First-principles data

When willemite-II silicon nitride (I-43d, No. 220) is calculated with DFT-PBE, the ΔHf is -0.96 eV/atom. In experiments on Si3N4 (P63), the formation enthalpy is -828 kJ/mol (powder, 298.15 K, fluorine combustion calorimetry).